Simulation summary

Calculations on HfSiC2 (space group P3m1) with PET-OMAD-S (machine-learned potential) yield a bulk modulus K of 169 GPa.
With PET-MAD-S 1.6 (machine-learned potential), we obtain for Ag (space group Fm-3m) a bulk modulus K of 84 GPa. When Ag (Fm-3m) is measured, the bulk modulus is 103.6 GPa (single crystal, from (C11+2C12)/3, ultrasonic).
With PET-MAD-S 1.6 (machine-learned potential), we obtain for hexagonal ordered TaAs0.5P0.5 (space group P-6m2) a bulk modulus K of 164 GPa.
Calculations on tetragonal LiAlO2 (space group P4/mmm) with DFT (PBEsol) yield a bulk modulus K of 199 GPa.
Calculations on orthorhombic SiC3 (space group Imm2) with DFT (PBEsol) yield a bulk modulus K of 287 GPa.
With DFT (PBE), we obtain for fcc Ir (space group Fm-3m) a bulk modulus K of 351 GPa. Measurements on it find a bulk modulus of 355 GPa (fcc, 300 K).
Calculations on chalcopyrite BeSiAs2 (space group I-42d) with DFT (PBE) yield a bulk modulus K of 77 GPa.
Calculations on rhombohedral BiSbSTe2 (space group R3m) with MACE-MPA-0+D3(BJ) (machine-learned potential) yield a bulk modulus K of 33 GPa.
Calculations on cubic ordered Ta0.25Nb0.75C (space group Pm-3m) with PET-OMAD-S (machine-learned potential) yield a bulk modulus K of 278 GPa.
With MACE-MPA-0 (machine-learned potential), we obtain for GaAlNP (space group R3m) a bulk modulus K of 88 GPa.
With PET-OMat-S (machine-learned potential), we obtain for trigonal Y3C2Br (space group P-3m1) a bulk modulus K of 76 GPa.
With rigid-ion Morse (force field), we obtain for monoclinic TiZr2SiO8 (space group C2/m) a bulk modulus K of 266 GPa.
With DFT (PBEsol), we obtain for body-centered cubic Ba a bulk modulus K of 9 GPa. In the lab, Ba (Im-3m) shows a bulk modulus of 9.4 GPa (experimental value quoted from the phonon study of Mizuki et al. 1985).
Calculations on InGa5N6 (space group Cm) with PET-MAD-S 1.6 (machine-learned potential) yield a bulk modulus K of 180 GPa.
With PET-MAD-S 1.6+D3(BJ) (machine-learned potential), we obtain for monoclinic ordered Ga0.5Al0.5As0.25Sb0.75 (space group Pm) a bulk modulus K of 57 GPa.
Calculations on orthorhombic ordered TiNCl0.5Br0.5 (space group Pmm2) with PBE+D3(BJ) yield a bulk modulus K of 47 GPa.
Calculations on cubic InP (space group F-43m) with DFT (PBE) yield a bulk modulus K of 60 GPa. As measured, it has a bulk modulus of 71 GPa (from measured elastic constants).
With MACE-MPA-0 (machine-learned potential), we obtain for cubic Ir3Pd (space group Pm-3m) a bulk modulus K of 328 GPa.
Calculations on cubic ordered Al0.75Ga0.25Sb (space group P-43m) with DFT (PBEsol) yield a bulk modulus K of 54 GPa.
With MACE-MPA-0 (machine-learned potential), we obtain for monoclinic CoNi3Si2 (space group P21/m) a bulk modulus K of 193 GPa.
Calculations on rhombohedral ordered In0.5Ga0.5Se (space group R3m) with PBE+D3(BJ) yield a bulk modulus K of 29 GPa.
Calculations on monoclinic Ge2HfSi3N8 (space group Pm) with PET-OMAD-S (machine-learned potential) yield a bulk modulus K of 163 GPa.
Calculations on cubic K3TlCl4 (space group Pm-3m) with DFT (PBE) yield a bulk modulus K of 17 GPa.
Calculations on AlSb (space group F-43m) with PBE+D3(BJ) yield a bulk modulus K of 56 GPa. In the lab, AlSb (F-43m) shows a bulk modulus of 58.2 GPa.
With DFT (PBEsol), we obtain for tetragonal LuTiN2 (space group P4/mmm) a bulk modulus K of 237 GPa.
Calculations on cubic ordered Si0.375Ge0.625 (space group P-43m) with DFT (PBE) yield a bulk modulus K of 71 GPa.
Calculations on monoclinic InAlO3 (space group C2/m) with DFT (PBE) yield a bulk modulus K of 142 GPa.
With PET-OMAD-S (machine-learned potential), we obtain for hexagonal Ta4NbVN6 (space group P-6) a bulk modulus K of 288 GPa.
Calculations on trigonal MnFe2Co (space group P3m1) with PET-OMat-S (machine-learned potential) yield a bulk modulus K of 125 GPa.
Calculations on ThNi (space group Pnma) with PET-OMat-S (machine-learned potential) yield a bulk modulus K of 85 GPa.
With PET-OMat-S (machine-learned potential), we obtain for tetragonal ordered Al0.5Ga0.5As (space group P4/mmm) a bulk modulus K of 76 GPa.
Calculations on orthorhombic ordered WGe0.5Si1.5 (space group Amm2) with PET-OMAD-S (machine-learned potential) yield a bulk modulus K of 208 GPa.